Calculated properties

According to PBEsol, Ag4OF [P2/m, No. 10] has a N(E) within ~0.4 eV of EF of 0.267 states/eV per atom and an excess enthalpy over a mechanical mixture of P-3m1 Ag2F and P-3m1 Ag2O of -9.474 meV/atom. According to PBEsol, neutral antisite sulfur on the selenium sublattice in ordered CdS0.75Se0.25 [P3m1, No. 156] (32-atom cell, from the pure elements) has an E_f of -0.16 eV. According to HSEsol, ZrO2(001) [Pnma, No. 62] (19.4 Å film) has a calculated minimum direct band gap of 5.451 eV. As measured, bulk ZrO2 (monoclinic, P21/c) has a smallest direct gap of 5.3 eV (electron energy loss spectroscopy). According to PET-MAD-S 1.6 (machine-learned potential), a neutral nitrogen self-interstitial in rock-salt ZrN (32-atom cell, N-rich) has an E_f of 3.00 eV. At the PET-OMAD-S (machine-learned potential) level, TaV [Cmmm] shows an atomic volume of 15.4 Å³/atom. According to PBEsol, a neutral tin vacancy (site 1 of 3) in ordered Sn0.375Ge0.625 [R3m, No. 160] (32-atom cell, Ge-rich) has an E_f of 2.36 eV. At the PET-OMat-S (machine-learned potential) level, LiFe6Si3Ge [R3m, No. 160] shows a K0 of 165 GPa. According to HSE06@PBE, NaBiS2 [Fdd2, No. 43] has a calculated minimum direct band gap of 1.305 eV. When NaBiS2 (alloy, Fm-3m) is measured, the band gap is 1.4 eV (nanostructure, optical absorption).